formula & space group & system & functional & average volume per atom [Å3/atom] & expt. \\
\hline
Sn5SSe5Te4 & P3m1 & - & rev-vdW-DF2 & 28.1 & - \\
AuAgCl6 & P312 & - & DFT-r2SCAN & 23.6 & - \\
trigonal F₆K₂Sn & P3̄1m & - & PET-OMat-S+D3(BJ) (machine-learned potential) & 18.1 & - \\
tetragonal BCu₄Ni₂Ti₂ & I4/mmm & - & MACE-MPA-0 (machine-learned potential) & 12.2 & - \\
BeHgZn3Se5 & Imm2 & - & SCAN+rVV10 & 22.4 & - \\
IrSn & R-3m & - & DFT-HSE06 & 17.7 & IrSn (P63/mmc): volume = 19.05 Å³/atom (diffraction) \\
Pb4ZnSe5 & R-3m & - & DFT-r2SCAN & 27.1 & - \\
hexagonal AuBiCa & P6₃mc & +3% biaxial strain in the (0001) plane & LAK & 29.6 & unstrained AuBiCa (F-43m): volume = 26.80 Å³/atom (diffraction) \\